{"compound": "SnSi3", "space_group": "R3m", "system": "+3% uniaxial strain along [0001]", "method": "GFN1-xTB (tight binding)", "energy relative to the unstrained cell [meV/atom]": 7.681, "uniaxial stress, positive in tension [GPa]": 3.326}
{"compound": "B2CoNi2Pt", "space_group": "Fmm2", "method": "PET-OMat-S (machine-learned potential)", "shear modulus (Hill average) [GPa]": 59.07, "Young's modulus (Hill average) [GPa]": 164.5}
{"compound": "In3N7Sc4", "space_group": "R3m", "method": "DFT (PBE)", "theoretical smallest direct gap [eV]": 1.399}
{"compound": "GeO6Si2", "space_group": "C2", "system": "uniaxial strain ∥ [100]: -0.75%", "method": "DFT (PBE)", "remark": "doubtful", "hole mass (harmonic mean over directions) [m_e]": 3.550}
{"compound": "Ag2AlLi", "space_group": "P4/mmm", "system": "(001)-plane biaxial strain: +0.5%", "method": "BLYP", "lowest optical phonon at the zone centre (negative if imaginary) [cm⁻¹]": 69.05}
{"compound": "InN3ScY", "space_group": "P3m1", "method": "PW91", "theoretical smallest direct gap [eV]": 2.048}
{"compound": "ordered AlTa0.5Nb0.5O4", "space_group": "C222", "system": "P = 3 GPa", "method": "HSE06@PBE", "theoretical smallest direct gap [eV]": 3.839}
{"compound": "wurtzite gallium phosphide", "system": "(0001)-plane biaxial strain: -0.75%", "method": "r2SCAN meta-GGA", "lattice constant a [Å]": 3.813, "lattice constant c [Å]": 6.354, "density [g/cm³]": 4.180, "mean distance to the nearest neighbour [Å]": 2.346, "shortest distance from Ga to its first shell of neighbours [Å]": 2.346, "longest distance from Ga to its first shell of neighbours [Å]": 2.366, "lab value": "GaP (P63mc): a = 3.839, c = 6.34 Å (nanostructure, powder X-ray diffraction); unstrained GaP (zincblende, F-43m): density 4.129 g/cm³"}
{"compound": "Cd2Cl3P3Ti2", "space_group": "C2/m", "method": "HSE06 hybrid DFT", "theoretical band gap [eV]": 0.88}
{"compound": "cinnabar (mercury sulfide)", "method": "PBE+D3(BJ)", "volume [Å³/atom]": 23.8, "lab value": "volume 23.55 Å³/atom (diffraction)"}
{"compound": "A15 GaMo3", "space_group": "Pm-3n", "method": "DFT (PBEsol)", "density of states within about 0.2 eV of the Fermi level [states/eV per atom]": 0.449}
{"compound": "BNO2", "system": "sheet, εyy = +1%, other strain components zero, y in-plane and ⊥ shortest lattice vector", "method": "rev-vdW-DF2", "remark": "doubtful", "electron affinity [eV]": 7.39}
{"compound": "zinc germanium nitride", "space_group": "R3m", "system": "P = 12 GPa", "method": "DFT (PBEsol)", "lattice constant a [Å]": 3.116, "lattice constant c [Å]": 15.44, "density [g/cm³]": 6.373, "mean distance to the nearest neighbour [Å]": 1.841}
{"compound": "C4TaZr3", "space_group": "Pm-3m", "method": "optB88-vdW", "theoretical band gap [eV]": 0.00}
{"compound": "C3Hf4N5Zr4", "space_group": "Cm", "method": "revPBE", "remark": "doubtful: it includes the strain energy of another functional's geometry", "formation energy [eV/atom]": -1.40}
{"compound": "AgP2Ta", "space_group": "R-3m", "method": "PET-OMAD-S (machine-learned potential)", "formation energy [eV/atom]": -0.18}
{"compound": "tin monophosphide", "space_group": "I4mm", "system": "(001)-plane biaxial strain: -3%", "method": "DFT (PBEsol)", "density of states within about 0.2 eV of the Fermi level [states/eV per atom]": 0.240, "mean Fermi velocity [10⁵ m/s]": 13.50}
{"compound": "Al2CdO6Sn", "space_group": "P-3m1", "system": "+1.5% equibiaxial strain in (0001), other strain components zero", "method": "rev-vdW-DF2", "lowest optical phonon at the zone centre (negative if imaginary) [cm⁻¹]": 33.50}
{"compound": "Heusler InMgNi2", "space_group": "Fm-3m", "system": "(001)-plane biaxial strain: +1.5%", "method": "DFT (PBE)", "volume [Å³/atom]": 14.9}
{"compound": "ordered Sn0.5Si1.5GeC", "space_group": "Amm2", "system": "P = 6 GPa", "method": "DFT (PBEsol)", "volume [Å³/atom]": 15.5}
{"compound": "tin ditelluride", "space_group": "Fd-3m", "method": "SCAN", "density of states within about 0.4 eV of the Fermi level [states/eV per atom]": 0.584}
{"compound": "Ba2ZrTiO6", "space_group": "Fm-3m", "system": "+1.6% biaxial strain in the (110) plane", "method": "LDA+U+SOC", "volume [Å³/atom]": 13.5}
{"compound": "GaLiO16V8", "space_group": "P-1", "method": "PBE+U", "volume [Å³/atom]": 11.7}
{"compound": "ordered In0.6Al0.4P", "space_group": "I-4m2", "system": "(001)-plane biaxial strain: +2%", "method": "PET-OMat-S (machine-learned potential)", "volume [Å³/atom]": 24.4}
{"compound": "Pb3HgS2Te2", "space_group": "P4/mmm", "method": "DFT (PBE)", "lattice constant a [Å]": 4.313, "lattice constant c [Å]": 13.14, "density [g/cm³]": 7.755, "mean distance to the nearest neighbour [Å]": 3.032}
{"compound": "GaAlAsSb", "space_group": "Pmm2", "method": "DFT (PBE)", "formation energy [eV/atom]": -0.27}
{"compound": "CdPb3SeTe3", "space_group": "P4/mmm", "method": "PW91", "formation energy [eV/atom]": -0.40}
{"compound": "ordered Cd0.25Hg0.25Zn0.5S", "space_group": "P3m1", "system": "(0001)-plane biaxial strain: -3%", "method": "Stillinger-Weber (force field)", "volume [Å³/atom]": 21.5}
{"compound": "Cd5S4Se", "space_group": "Imm2", "system": "-1.2% uniaxial strain along [001]", "method": "DFT (PBEsol)", "longest distance from Se to its first shell of neighbours [Å]": 2.626, "mean transverse strain [%]": 0.508}
{"compound": "SrCaZr2O6", "space_group": "Cmmm", "method": "r²SCAN+rVV10", "hole mass (harmonic mean over directions) [m_e]": 1.271, "shear modulus (Hill average) [GPa]": 98.16, "Young's modulus (Hill average) [GPa]": 245.1, "Poisson's ratio (Hill average)": 0.248, "longitudinal speed of sound in a polycrystal [km/s]": 7.657}
{"compound": "Al3C5Nb3", "space_group": "P63/mmc", "method": "r2SCAN meta-GGA", "formation energy [eV/atom]": -0.44}
{"compound": "ordered Cd0.5Zn0.5Se", "space_group": "P3m1", "method": "PET-OMat-S (machine-learned potential)", "shear modulus (Hill average) [GPa]": 19.22, "Young's modulus (Hill average) [GPa]": 50.93, "elastic constant C11 [GPa]": 72.71, "elastic constant C12 [GPa]": 37.13, "elastic constant C13 [GPa]": 31.73, "elastic constant C33 [GPa]": 91.26}